Simulation summary

| crystal | space group | method | result | measured |
|---|---|---|---|---|
| Cr2GaC | P63/mmc | r2SCAN | bulk elastic modulus 145 GPa | bulk modulus = 188 GPa (powder, synchrotron XRD in a diamond anvil cell to 50 GPa) |
| NpNbO₄ | C2/c | r2SCAN | mean atomic volume 13.3 Å^3/atom | - |
| La₂Ta₂O₇Cl₂ | C2/m | r2SCAN | mean atomic volume 15.1 Å^3/atom | - |
| CuAsSe | Pnma | r2SCAN | shear modulus G 27 GPa; E 72 GPa | - |
| TbRh₃Sn₂ | P-3m1 | PBEsol | mean atomic volume 17.6 Å^3/atom | - |
| GeSi7O16 | P3121 | HSE06 | theoretical bandgap energy 7.30 eV | - |
| YZr₄Ru₅ | R-3m | r2SCAN | ΔE_f -0.65 eV atom⁻¹ | - |
| Hf₂GeC MAX phase (10-11) | - | r2SCAN | γ_surf 2.06 J/m2 | - |
| Sr₂CuN₂ | I4/mmm | optB86b-vdW | crystal density 4.90 g cm⁻³; energy relative to competing phases 35 meV/atom; DOS(E_F) 0.64 per eV per atom | - |
| In₂BiTe | I4₁/amd | r²SCAN+rVV10 | crystal density 7.90 g cm⁻³; energy relative to competing phases 28 meV/atom; E_coh 2.80 eV atom⁻¹; DOS(E_F) 0.29 per eV per atom | - |
| TaRhSi (001) | Pnma | r²SCAN+rVV10 | γ_surf 3.14 J/m2 | - |
| BaCa₂₃Sn₄O₃₂ | Cmmm | r²SCANh | ΔE_f -2.94 eV atom⁻¹ | - |
| L21 Co₂CrAl (110) | - | r2SCAN | electron work function 4.70 eV | - |
| Ba2CoSi2O7 | P-421m | r2SCAN | theoretical bandgap energy 2.16 eV | - |
| CaCu₂O₄ | I4₁/a | r2SCAN | theoretical bandgap energy 0.93 eV | - |
| Nb2Au | I4/mmm | r2SCAN | bulk elastic modulus 188 GPa | - |